Calculated properties

1. Zn2MoO4(TeO3) (P21): AM05 calculated electronic band gap 3.36 eV
2. ZrPd (Cmcm, no. 63): r2SCANh a-axis lattice constant 3.334 Å, b-axis length 10.451 Å, c 4.342 Å
3. mullite-type Bi2Ga4O9: r2SCAN0 bulk modulus K 113 GPa; vs measured: bulk modulus = 102 GPa (synchrotron powder XRD in diamond anvil cell)
4. Ca12Al14O33 (I-4): B3LYP a-axis lattice constant 12.076 Å, c 11.972 Å
5. HfGeO4 (I41/a): vdW-DF2 polycrystalline shear modulus G 87.5 GPa, Young's modulus (isotropic average) 228 GPa, ν (polycrystalline) 0.303, elastic stiffness constant C11 368 GPa, elastic stiffness constant C12 147 GPa, elastic stiffness constant C13 116 GPa
6. PbF2 (Fm-3m): LDA bulk modulus K 88 GPa; vs measured: bulk modulus = 61 GPa (fluorite, mean cation polyhedral modulus, equals crystal's by symmetry)
7. Ba4Ag3Ge20 (Pm-3n): PBE+D3 enthalpy of formation -0.29 eV per atom
8. NaB3O5 (P21/c, no. 14): SCAN calculated electronic band gap 5.94 eV